Computed values

Compound & Symmetry & System & Method & Remark & Computed band gap [eV] & observed \\
\hline
Ge$_{2}$PbSi & Pm & P1 order with 67% unlike pairs & DFT (r2SCAN) & - & 0.0 & - \\
AlAs$_{3}$Ga$_{2}$ & P$\bar{4}$m2 & +3% biaxial strain in the (110) plane & r2SCAN0 & - & 2.2 & - \\
F$_{4}$Na$_{3}$Rb & Cmmm & Imma order with 42% unlike pairs & DFT (PBE) & - & 5.4 & - \\
MgO$_{4}$Zn$_{3}$ & P3m1 & +2% uniaxial strain along [0001], other dimensions held & PBE+D4 & - & 1.1 & Mg0.25Zn0.75O (alloy, wurtzite, P63mc): band gap 3.8 eV (film, 300 K, optical absorption) \\
Bi$_{2}$CaMg$_{2}$ & P$\bar{3}$m1 & - & DFT (PBE) & doubtful & 0.4 & - \\
LaTaO4 & P-4m2 & - & DFT-LDA & - & 1.9 & - \\
O$_{2}$Sn & P4$_{2}$/nmc & - & GW (G0W0 from PBE) & - & 1.9 & O2Sn (P42/mnm): band gap 3.7 eV (n-type) \\
Mo$_{2}$S$_{3}$Se & - & 2D sheet & GLLB-SC & - & 2.4 & - \\
rutile-type CaCl$_{2}$ & - & - & GW (G0W0 from PBE) & - & 8.2 & CaCl2 (Pnnm): band gap 10.5 eV (single crystal, XPS and quantum yield) \\
ScInN2 & C2/m & - & r2SCANh & - & 2.6 & - \\
Zn2STe & P-4m2 & - & HSE06@PBE & - & 1.7 & ZnS0.5Te0.5 (alloy): band gap 2.36 eV \\
h-BN & P6$_{3}$/mmc & +3% uniaxial strain along [0001], other dimensions held & GW (G0W0 from PBE) & - & 5.3 & unstrained BN (hexagonal, P63/mmc): band gap 6.4 eV (approximate) \\